Simulation summary

crystal & symmetry & case & theory & remark & volume per atom [Å³ per atom] & experiment \\
\hline
tetragonal Ti (titanium) & I4/mmm & - & CHGNet 0.3.0 (machine-learned potential) & - & 17.5 & Ti (P63/mmc): volume = 17.64 Å³/atom (diffraction) \\
rhombohedral In2PN & R3m & - & PBEsol & - & 20.2 & - \\
monoclinic AgW3 & P2/m & - & EAM (force field) & - & 16.6 & - \\
rhombohedral LiNO3 (lithium nitrate) & R-3c & - & LDA & - & 8.7 & - \\
rhombohedral GaIn4P3Sb2 & R3m & - & PBEsol & - & 27.8 & - \\
famatinite-type Cu3AsSe4 & - & at a pressure of 3 GPa & CHGNet 0.3.0 (machine-learned potential) & - & 21.1 & - \\
cubic Ti2CaBaO6 & Fm-3m & +0.75% (111) biaxial strain & SevenNet-0 (machine-learned potential) & - & 12.6 & - \\
MoCu & P4/nmm & - & EAM (force field) & doubtful: it relaxed to a cell whose proportions differ from the given one's by over 8% & 14.5 & - \\
cubic NbRbF3 & Pm-3m & at a pressure of 8 GPa & PET-MAD-S 1.6 (machine-learned potential) & - & 14.6 & - \\
trigonal MoWS2Te2 & P3m1 & +0.75% (0001) biaxial strain & SevenNet-0+D3(BJ) (machine-learned potential) & - & 20.4 & - \\
SnSi7 & Pm & - & PET-OMat-S (machine-learned potential) & - & 22.1 & - \\
trigonal TiSSe & P-3m1 & - & GFN1-xTB (tight binding) & doubtful: it relaxed to a cell whose proportions differ from the given one's by over 8% & 18.2 & - \\
SrCaHfTiO6 & F-43m & - & PET-OMat-S (machine-learned potential) & - & 13.0 & - \\
inverse Heusler CoMn2Si & F-43m & - & PBE & doubtful & 11.1 & - \\
WC-type tantalum nitride & - & at a pressure of 12 GPa & PET-OMat-S (machine-learned potential) & - & 10.6 & TaN (P-6m2) at ambient pressure: volume = 10.78 Å³/atom (diffraction) \\
monoclinic SnZr2Pb3O9 & Cm & - & r2SCAN & - & 14.4 & - \\
orthorhombic MoW2Si6 & C222 & +3% (001) biaxial strain & CHGNet 0.3.0 (machine-learned potential) & - & 14.0 & - \\
stannite CZTSe & - & at a pressure of 4 GPa & MACE-MPA-0 (machine-learned potential) & - & 22.5 & Cu2ZnSnSe4 (I-42m) at ambient pressure: volume = 22.93 Å³/atom (diffraction) \\
rhombohedral Al3Ga2As4Sb & R3m & - & PBE & - & 24.8 & - \\
zinc-blende MgSe & F-43m & - & PBE & - & 27.0 & - \\
tetragonal Ru2ThGe2 & I4/mmm & under uniaxial strain of -0.8% in the [110] direction & PBEsol & - & 17.8 & - \\
TaSbSe5 & I4mm & - & PBE & - & 47.0 & - \\
trigonal AlGa2N3 & P3m1 & under uniaxial strain of +1.5% in the [11-20] direction & LDA & - & 10.9 & - \\
tetragonal InCu & P4/mmm & - & PBEsol & - & 16.7 & - \\
rutile germanium dioxide & - & +1% (001) biaxial strain & PET-OMAD-S (machine-learned potential) & - & 9.5 & unstrained GeO2 (P42/mnm): volume = 9.22 Å³/atom (diffraction) \\
hcp Ru & P63/mmc & at 6 GPa & PBEsol & - & 13.1 & Ru (P63/mmc) at ambient pressure: volume = 13.55 Å³/atom (diffraction) \\
MgLaYO4 & I4mm & - & SevenNet-0 (machine-learned potential) & - & 13.1 & - \\
tetragonal SnPbBa2O6 & P4/mmm & under uniaxial strain of +1% in the [110] direction & PET-OMAD-S (machine-learned potential) & - & 15.0 & - \\
Ca2TiSnO6 & Amm2 & - & MACE-MPA-0 (machine-learned potential) & - & 13.0 & - \\
La2WS6 & R-3 & at 3 GPa & optB88-vdW & - & 21.4 & - \\
hexagonal BN (boron nitride) & P-6m2 & +3% (0001) biaxial strain & LDA & - & 9.1 & unstrained BN (F-43m): volume = 5.91 Å³/atom (diffraction) \\
CoNiSi4 & P4/mmm & -1.5% biaxial strain in the (001) plane & GFN1-xTB (tight binding) & - & 14.1 & - \\